Simulation summary

* EuBi2O4At in P4/mmm, no. 123: r2SCAN meta-GGA mean atomic volume 19.4 Å³/atom
* InPuO4(OH)2 in P-1, no. 2: r2SCAN+U mean atomic volume 11.6 Å³/atom
* Ni3AgSi6 in R-3m, no. 166: r2SCAN meta-GGA mean atomic volume 13.8 Å³/atom
* Ba2Au15In2 in R-3m: r2SCAN meta-GGA mean atomic volume 20.9 Å³/atom
* Mg2IrBi in P4/mmm: r2SCAN meta-GGA mean atomic volume 20.6 Å³/atom
* Ir5In2B4 in Cm, no. 8: r2SCAN meta-GGA mean atomic volume 13.4 Å³/atom
* Fe9Rh3B4 in Pm, no. 6: r2SCAN meta-GGA mean atomic volume 10.5 Å³/atom
* BaCuSnSe3 in P21/m, no. 11: r2SCAN+rVV10 mean atomic volume 26.5 Å³/atom
* LiAc3B2O8 in P-3m1, no. 164: r2SCAN meta-GGA mean atomic volume 11.9 Å³/atom
* Ti4Pd4Zn in I4/mmm, no. 139: r2SCAN meta-GGA mean atomic volume 15.3 Å³/atom
* CaRuRhSi2 in I-4m2, no. 119: r2SCAN meta-GGA mean atomic volume 16.7 Å³/atom
* Li2CuPtO4 in P2/m, no. 10: r2SCAN+U mean atomic volume 9.6 Å³/atom
* Ca6Ag5Si in Cmmm, no. 65: r2SCAN meta-GGA mean atomic volume 24.6 Å³/atom
* WNi3Pt4 in I4/mmm, no. 139: r2SCAN meta-GGA mean atomic volume 13.7 Å³/atom
* Ta5Nb6Pt in Immm, no. 71: r2SCAN meta-GGA mean atomic volume 17.7 Å³/atom
* Nb6MnIn in Pm-3, no. 200: r2SCAN meta-GGA mean atomic volume 18.0 Å³/atom
* C13H13N3OS in P21, no. 4: r2SCAN+rVV10 mean atomic volume 9.4 Å³/atom
* C26H26O8 in P-1, no. 2: r2SCAN+rVV10 mean atomic volume 9.0 Å³/atom
* InOF in P41212, no. 92: r2SCAN meta-GGA mean atomic volume 13.7 Å³/atom; vs experiment: InOF (Fddd): volume = 12.48 Å³/atom (diffraction)
* AcAg4Cd2 in I4/mmm, no. 139: r2SCAN meta-GGA mean atomic volume 21.7 Å³/atom
* Ba3Cu2P4 in C2/m: r2SCAN meta-GGA mean atomic volume 23.1 Å³/atom
* Zr2Rh6B in Fm-3m, no. 225: r2SCAN meta-GGA mean atomic volume 14.3 Å³/atom
* Cs2AgAsI6 in Fm-3m, no. 225: r2SCAN+rVV10 mean atomic volume 39.4 Å³/atom
* Tl2BiPuSe4 in P2/m: r2SCAN+rVV10 mean atomic volume 29.7 Å³/atom